| formula | space group | system | functional | result | measured |
|---|---|---|---|---|---|
| FeCoAl | P3m1 | - | r²SCAN | largest local moment 2.81 μB; saturation magnetization 1.10 T; absolute value of the spin polarization at E_F 38 %; FM stabilisation energy against the most favourable competing order 11 meV per magnetic atom | - |
| ZrMn2 | P63/mmc | - | r²SCAN | modulus of rigidity 79 GPa; E 182 GPa | - |
| Mn6Co5Ge | Cmmm | - | r²SCAN | bulk elastic modulus 104 GPa | - |
| GaRuO4 | P21/c | double counting: fixed, bands: r2scan, kelvin: 600 | r2SCAN+DMFT at 600 K with a fixed double counting, paramagnetic | DMFT spectral gap in the paramagnetic state 0.0 eV; largest PM-state long-lived site magnetic moment along one axis calculated with DMFT 1.23 μB; maximum DMFT instantaneous local moment √⟨m_z²⟩ 1.99 μB | - |
| TaZn3 | Pm-3m | (310) surface | r²SCAN | surface energy 2.16 J/m^2 | - |
| In2BiAs | I-42d | - | r2SCAN+rVV10 | calculated density 6.54 g/cc; formation energy with respect to competing phases 20 meV atom⁻¹; cohesive energy (E_coh) 2.91 eV atom⁻¹; DOS(E_F) 0.00 per eV per atom | - |
| KAg9Zn2 | I41/amd | - | HSE | calculated band-gap energy 0.00 eV | - |
| Fe6Ge2B | P-62m | - | r²SCAN | mean atomic volume 11.4 A^3/atom | - |
| YWC2 | Pnma | - | r²SCAN | net magnetic moment μ 0.00 Bohr magnetons per atom | - |
| Sb3Te2S | P-3m1 | - | rev-vdW-DF2 | E_form -0.15 eV atom⁻¹ | - |
| BaCa2P2 | P-3m1 | - | r²SCAN | calculated band-gap energy 1.81 eV | - |
| cubic potassium hexahydridosilicate | - | - | r²SCAN | modulus of rigidity 13 GPa; E 32 GPa | - |
| (10-1) Tb2W2C3 surface | C2/m | - | r²SCAN | surface energy 2.27 J/m^2 | - |
| CaLaMgTaO6 | P21 | - | HSE | calculated minimum direct energy gap 6.05 eV; calculated band gap with SOC 5.96 eV | - |
| half-Heusler LiMgAs | - | - | the RPA on the volume (on r2SCAN's orbitals) | V_RPA 19.61 A^3/atom | - |
| CaSn4Te5 | I4/mmm | - | r2SCAN+rVV10 | modulus of rigidity 28 GPa; E 70 GPa | - |
| CaNi2Ge2 | I4/mmm | - | GGA-PBEsol | bulk elastic modulus 100 GPa | - |
| CoNb3S6 | P6322 | - | r2SCAN+rVV10 | largest local moment 2.05 μB; saturation magnetization 0.00 T; absolute value of the spin polarization at E_F 0.00 %; FM stabilisation energy against the most favourable competing order -15 meV per magnetic atom | ordered moment = 1.96 μB (single crystal, for Co, single-crystal neutron diffraction) |
| (102) Nb4CoSi surface | P4/mcc | non-spin-polarized | r²SCAN | surface energy 2.68 J/m^2 | - |
| Mg2Ni9O13 | Cm | - | r²SCAN | mean atomic volume 9.1 A^3/atom | - |
| LuGa | Cmcm | - | the learned potential PET-OMATPES (at r2SCAN's structures) | energy of formation ΔE_f from a machine-learned interatomic potential -0.717 eV atom⁻¹; pressure predicted by a machine-learning interatomic potential for the DFT-relaxed cell -0.5 GPa | - |
| Sr2GeS4 | P21/m | - | r²SCAN | modulus of rigidity 15 GPa; E 39 GPa | - |
| NiRh2S4 | C2/m | - | r²SCAN | mean atomic volume 16.2 A^3/atom | - |
| RhSn4 | I41/acd | - | r²SCAN | calculated density 8.26 g/cc; formation energy with respect to competing phases 39 meV atom⁻¹; cohesive energy (E_coh) 3.90 eV atom⁻¹; DOS(E_F) 0.35 per eV per atom | - |